{"compound": "trigonal Al2GaAsSb2", "space_group": "P3m1", "method": "PET-OMat-S (machine-learned potential)", "B_0 [GPa]": 52}
{"compound": "Na3AgI4", "space_group": "P-43m", "method": "RPBE", "B_0 [GPa]": 12}
{"compound": "PtPdSi2", "space_group": "Pmc21", "method": "PBE", "B_0 [GPa]": 162}
{"compound": "tetragonal MoWPt3Au3 intermetallic", "space_group": "I4mm", "method": "MACE-MPA-0 (machine-learned potential)", "B_0 [GPa]": 196}
{"compound": "YSc3Al2N6", "space_group": "Pm", "method": "PET-MAD-S 1.6 (machine-learned potential)", "B_0 [GPa]": 142}
{"compound": "orthorhombic tantalum niobium carbide (Ta2NbC3)", "space_group": "Immm", "method": "PET-MAD-S 1.6 (machine-learned potential)", "B_0 [GPa]": 244}
{"compound": "monoclinic niobium tungsten titanium oxide (NbWTi2O8)", "space_group": "Cm", "method": "PBEsol", "remark": "doubtful: the cell isn't fully relaxed", "B_0 [GPa]": 182}
{"compound": "face-centered cubic Ru", "observed": "Ru (hcp, P63/mmc): bulk modulus = 348 GPa (powder, 300 K, diamond-anvil cell x-ray diffraction)", "method": "PET-OMAD-S (machine-learned potential)", "B_0 [GPa]": 327}
{"compound": "monoclinic Ti5C2N3", "space_group": "C2/m", "method": "PET-MAD-S 1.6 (machine-learned potential)", "B_0 [GPa]": 259}
{"compound": "Ge4S2TeSe", "space_group": "Pm", "method": "LDA", "B_0 [GPa]": 39}
{"compound": "orthorhombic hafnium niobium nitride (HfNb3N4)", "space_group": "Imm2", "method": "PET-OMat-S (machine-learned potential)", "B_0 [GPa]": 306}
{"compound": "orthorhombic titanium nickel silicide (TiNiSi2)", "space_group": "Pmmn", "method": "PET-OMat-S (machine-learned potential)", "B_0 [GPa]": 139}
{"compound": "rhombohedral hafnium zirconium tungsten nitride (Hf3ZrW2N6)", "space_group": "R3", "method": "SevenNet-0 (machine-learned potential)", "B_0 [GPa]": 244}
{"compound": "Ge3Sn2Si3", "space_group": "Cm", "method": "GFN1-xTB (tight binding)", "B_0 [GPa]": 74}
{"compound": "Ca10ZnCdO12", "space_group": "C2/m", "method": "MACE-MPA-0 (machine-learned potential)", "B_0 [GPa]": 107}
{"compound": "CdSn2Cl6", "space_group": "P-31m", "method": "PBEsol", "B_0 [GPa]": 39}
{"compound": "monoclinic AlGa3In2Y2N8", "space_group": "Pm", "method": "PET-MAD-S 1.6+D3(BJ) (machine-learned potential)", "B_0 [GPa]": 148}
{"compound": "monoclinic Mo2TeS3", "space_group": "Cm", "method": "PET-OMat-S+D3(BJ) (machine-learned potential)", "B_0 [GPa]": 60}
{"compound": "monoclinic AlGa4P4As", "space_group": "Cm", "method": "PET-OMat-S+D3(BJ) (machine-learned potential)", "B_0 [GPa]": 80}
{"compound": "orthorhombic MgSrC2O6", "space_group": "Pmc21", "method": "SevenNet-l3i5 (machine-learned potential)", "B_0 [GPa]": 62}
{"compound": "monoclinic hafnium titanium nitride (HfTi2N3)", "space_group": "P2/m", "method": "MACE-MPA-0 (machine-learned potential)", "B_0 [GPa]": 256}
{"compound": "trigonal Fe2NiAl3 intermetallic", "space_group": "P-3m1", "method": "PBEsol", "B_0 [GPa]": 188}
{"compound": "orthorhombic hafnium zirconium titanium nitride (HfZr2Ti5N4)", "space_group": "Amm2", "method": "PET-OMat-S (machine-learned potential)", "B_0 [GPa]": 185}
{"compound": "monoclinic NbTaYLaO8", "space_group": "C2", "method": "MACE-MPA-0 (machine-learned potential)", "B_0 [GPa]": 128}
{"compound": "rock salt SrSe", "observed": "bulk modulus = 43 GPa (NaCl type, mean cation polyhedral modulus, equals crystal's by symmetry)", "method": "PET-OMAD-S (machine-learned potential)", "B_0 [GPa]": 40}
{"compound": "AgCu", "space_group": "P3m1", "method": "EAM (force field)", "B_0 [GPa]": 139}
{"compound": "monoclinic hafnium zirconium titanium sulfide (HfZrTi2S8)", "space_group": "P2", "method": "SevenNet-l3i5 (machine-learned potential)", "B_0 [GPa]": 76}
{"compound": "monoclinic Sb6SSe2Te6", "space_group": "Cm", "method": "SevenNet-l3i5+D3(BJ) (machine-learned potential)", "B_0 [GPa]": 46}
{"compound": "trigonal SnSi2Ge3", "space_group": "P3m1", "method": "PET-OMat-S (machine-learned potential)", "B_0 [GPa]": 59}
{"compound": "orthorhombic SnSiO4", "space_group": "Pmmm", "method": "PBEsol", "B_0 [GPa]": 228}
{"compound": "In2Ga2PSb3", "space_group": "Amm2", "method": "MACE-MPA-0 (machine-learned potential)", "B_0 [GPa]": 48}
{"compound": "orthorhombic yttrium vanadium silicide (YVSi2)", "space_group": "Pmc21", "method": "SevenNet-l3i5 (machine-learned potential)", "B_0 [GPa]": 100}